HSE06@PBE predicts that Mg₂CdO₃ (Immm) has a calculated Eg of 3.2 eV.
DFT (r2SCAN) predicts that Nb₂CO (P6̄m2) has a density of states within about 0.2 eV of the Fermi energy of 0.100 states/eV per atom.
DFT-PBEsol gives B₅N₂P₃ (Imm2) (remark: doubtful) a harmonic average of the effective mass of holes over crystal directions of 0.294 m_0.
When GaAgTe2 (I-42d) is measured, the volume is 29.51 Å³/atom (diffraction). PET-OMat-S (machine-learned potential) predicts that GaAgTe2 (P-421m) has an atomic volume of 27 Å^3/atom.
DFT-PBEsol predicts that ordered Ta₀.₂₅Nb₀.₇₅N (P6̄m2) (+1.5% biaxial strain parallel to (101̄0)) has a calculated Eg of 0.0 eV.
DFT-PBEsol predicts that Cu2InAlO4 (C2/m) (-0.5% biaxial strain in the (010) plane) has a unit-cell parameter a of 11.46 Å, a lattice parameter b of 3.067 Å, a c-axis lattice parameter of 5.398 Å, a mass density of 5.888 g/cc, a ⟨dNN⟩ of 1.879 Å and a shortest O–X distance (X in the first shell) of 1.829 Å.
SevenNet-l3i5 (machine-learned potential) predicts that TiW₂TaSi₄ (Pmm2) (remark: without LO-TO splitting) has an ω_max(Γ) of 366 cm-1.
PBE+D3(BJ) gives NbMoSe₂Te₂ (P3m1) an atomic volume of 22 Å^3/atom.